ordered Mg0.2Zn0.8Se (space group Imm2, no. 44) (ion: Mn2+) was studied in a hybrid's calculation of manganese's light (HSE06 ΔSCF on r2SCAN+U's structure, scaled to measurement), where its energy of Mn²⁺'s emission equals 1.54 eV.
Within a hybrid's calculation of manganese's light (HSE06 ΔSCF on r2SCAN+U's structure, scaled to measurement), Cs2MgCdF6 (space group Fm-3m) is found to have an energy of Mn²⁺'s emission of 2.25 eV.